As measured, CO2 (alpha-CO2 (cubic), Pa-3) has a highest zone-centre phonon of 2344 cm⁻¹ (film, 65 K, infrared transmission spectroscopy). We ran MACE-MPA-0+D3(BJ) (machine-learned potential) on CO2-III in Cmce (remark: without LO-TO splitting) and found that its highest zone-center phonon is 2341 cm⁻¹.
When C₂H₁₂F₆N₆Ti in C2/m (external pressure of 2 GPa) is calculated with PET-OMat-S+D3(BJ) (machine-learned potential) (remark: without LO-TO splitting), the highest zone-center phonon is 3488 cm⁻¹.
When lutetium copper aluminum germanide (LuCuAl₄Ge₂) in R3̄m is calculated with PBEsol (remark: without LO-TO splitting), the highest zone-center phonon is 314 cm⁻¹.
Experimentally, unstrained BN (hexagonal, P63/mmc) has a band gap of 6.0 eV. When h-BN in P63/mmc (+1% uniaxial strain along [1-100]) is calculated with non-SCC DFTB+LJ (tight binding), the computed band gap is 3.39 eV.
We ran rev-vdW-DF2 on C2 Ge1 Nb1 in P3m1 and found that its density of states within about 0.4 eV of the Fermi level is 0.331 states/eV per atom.
When strontium scandium zirconium oxide (SrSc₂ZrO₆) in P4/mmm is calculated with evGW0@r²SCAN, the computed smallest direct gap is 2.487 eV.
When sodium indium fluoride (Na₅InF₈) in R3̄m is calculated with HSE06, the computed band gap is 6.71 eV.
We ran PET-OMAD-S (machine-learned potential) on cesium scandium bromide (Cs₂ScBr₅) in P4/mmm (remark: without LO-TO splitting) and found that its highest zone-center phonon is 250 cm⁻¹.
We ran PBEsol on MgGeS2 in P4/mmm and found that its formation energy is -0.87 eV per atom.
We ran DD-r²SCANH on As1 Br5 Sr4 in C2/m and found that its computed band gap is 3.65 eV.
We ran PET-OMat-S (machine-learned potential) on intermetallic V₄Mo₃Ir₂ in P3̄m1 (external pressure of 8 GPa) and found that its volume is 13.9 Å³ per atom.
When magnesium titanium oxide (MgTi₂O₄) in Fd3̄m (-2.4% (111) biaxial strain) is calculated with SOGGA, the volume is 10.4 Å³ per atom.
We ran PBEsol on Ca3TiN3 in Cmcm and found that its density is 3.083 g/cm³, its mean distance to the nearest neighbour is 2.116 Å, its lattice constant a is 8.780 Å, its lattice constant b is 10.42 Å, its lattice constant c is 4.950 Å and its mean distance from the Ti site to its 3 nearest neighbours is 1.898 Å.
We ran HSE12 on C10H14O4Pt in P-1 and found that its computed smallest direct gap is 4.147 eV and its hole mass (harmonic mean over directions) is 2.168 m_e.
Experiment gives InN (P63mc) a volume of 15.39 Å³/atom (diffraction). When indium mononitride in P4₂/mnm is calculated with PBEsol, the volume is 16.2 Å³ per atom.
We ran r2SCAN on MgLa2Cu3Al4 in P-4m2 (-3.6% biaxial strain in the (100) plane) and found that its computed band gap is 0.00 eV.
We ran r²SCAN+D3(BJ) on LiCoCl3 in Cmc21 (no spin) and found that its volume is 20.0 Å³ per atom.
When intermetallic HfAuAg in I4mm is calculated with r2SCAN, the formation energy is -0.31 eV per atom.
When intermetallic Ir₃Co₄ in R3m (uniaxially strained by -2% along [11̄00]) is calculated with PBEsol, the lattice constant a is 2.587 Å, the lattice constant c is 43.46 Å, the density is 15.86 g/cm³, the mean distance to the nearest neighbour is 2.508 Å, the shortest distance from Co to its first shell of neighbours is 2.434 Å and the longest distance from Co to its first shell of neighbours is 2.639 Å.
We ran EV93 on C1 F1 N1 in Imm2 and found that its electron effective mass is 0.81 electron masses.
We ran MACE-MPA-0 (machine-learned potential) on Pt4Co4Ga in I4/mmm and found that its elastic constant C44 is 128.2 GPa, its Poisson's ratio (Hill average) is 0.314, its longitudinal speed of sound in a polycrystal is 4.771 km/s, its transverse speed of sound in a polycrystal is 2.486 km/s and its elastic Debye temperature is 347.0 K.
We ran HSE06 on Sc2PSe in Pmmn (+1.5% biaxial strain in the (001) plane) and found that its volume is 19.8 Å³ per atom.
We ran evGW@r²SCAN on rubidium manganese antimonide (RbMnSb) in P4/nmm and found that its computed smallest direct gap is 1.482 eV.
We ran r2SCAN on MgPdAu6 in I4/mmm (-2.4% biaxial strain in the (001) plane, other dimensions held) and found that its density of states within about 0.2 eV of the Fermi level is 0.277 states/eV per atom and its mean in-plane stress, positive in tension is -8.456 GPa.
We ran r2SCAN on Ta4VWMn2 in P4/mmm (+3% biaxial strain in the (001) plane, other dimensions held) and found that its density of states within about 0.2 eV of the Fermi level is 0.736 states/eV per atom, its energy relative to the unstrained cell is 45.28 meV/atom and its mean in-plane stress, positive in tension is 14.58 GPa.
We ran LDA on Au1 Cu2 Ge1 Te4 in I4̄2m (+3% equibiaxial strain in (001), other strain components zero) and found that its density of states within about 0.2 eV of the Fermi level is 0.533 states/eV per atom.
When V5CN4 in R-3m is calculated with MACE-MPA-0 (machine-learned potential), the volume is 8.6 Å³ per atom.
We ran r2SCAN on W4Fe5Ge in P4/mmm and found that its volume is 13.4 Å³ per atom.
When barium bismuth sulfide (Ba₄Bi₂S) in I4/mmm (external pressure of 4.5 GPa) is calculated with MACE-MPA-0 (machine-learned potential), the volume is 39.9 Å³ per atom.
When Ca3SnNb2O9 in P-3m1 is calculated with CHGNet 0.3.0 (machine-learned potential), the volume is 13.5 Å³ per atom.
We ran PBEsol on niobium lead carbide (Nb₃PbC) in Cmcm (keeping the Nb₃SnC lattice) and found that its density of states within about 0.2 eV of the Fermi level is 0.636 states/eV per atom.
We ran HSE06 on intermetallic Co₄RhNi in P6̄m2 and found that its density of states within about 0.2 eV of the Fermi level is 0.247 states/eV per atom, its spin polarisation near the Fermi level is 7.69 % and its largest spin moment on one atom is 2.260 μB.